Calculated properties

When W2TaHf2C5 [No. 12] is calculated with PBEsol, the volume is 11.1 Å³ per atom.
We ran r2SCAN on B1 KF and found that its volume is 18.8 Å³ per atom. When KF (Fm-3m) is measured, the volume is 19.11 Å³/atom (diffraction).
When rocksalt SnSe [No. 225] is calculated with r2SCAN, the volume is 27.1 Å³ per atom. In the lab, it shows a volume of 27.27 Å³/atom (diffraction).
When portlandite CaH2O2 is calculated with PBE+D3(BJ), the volume is 10.6 Å³ per atom. Experimentally, it has a volume of 10.96 Å³/atom (diffraction).
When AlGa3P4 [P-43m] is calculated with MACE-MPA-0+D3(BJ) (machine-learned potential), the volume is 20.2 Å³ per atom.
When ZnSnSeTe [No. 160] is calculated with PBEsol, the volume is 24.7 Å³ per atom.
We ran PBEsol on Cd3ZnMg2O6 [No. 8] and found that its volume is 13.9 Å³ per atom.
When fct PtCo is calculated with MEAM (force field), the volume is 13.5 Å³ per atom. In experiments on it, the volume is 13.34 Å³/atom (diffraction).
When Bi2K4O5 [No. 38] is calculated with optB88-vdW, the volume is 22.1 Å³ per atom.
When In3Ag7Au2 [No. 38] is calculated with PBEsol, the volume is 18.1 Å³ per atom.
We ran SevenNet-l3i5 (machine-learned potential) on TiNbGeSi3 [C2] and found that its volume is 14.9 Å³ per atom.
When SnFe3 [No. 194] is calculated with MACE-MPA-0 (machine-learned potential), the volume is 14.2 Å³ per atom. As measured, SnFe3 (P63/mmc) has a volume of 13.98 Å³/atom (diffraction).
We ran PET-OMat-S+D3(BJ) (machine-learned potential) on Ga3Al3As4Sb2 [No. 8] and found that its volume is 24.8 Å³ per atom.
When NaRuO2 [R-3m] is calculated with PBE, the volume is 11.1 Å³ per atom. Measurements on it find a volume of 10.84 Å³/atom (diffraction).
When Hf2ZrN4 [Fd-3m] is calculated with PBEsol, the volume is 13.1 Å³ per atom.
We ran PBE on Ge5C [No. 44] and found that its volume is 19.5 Å³ per atom.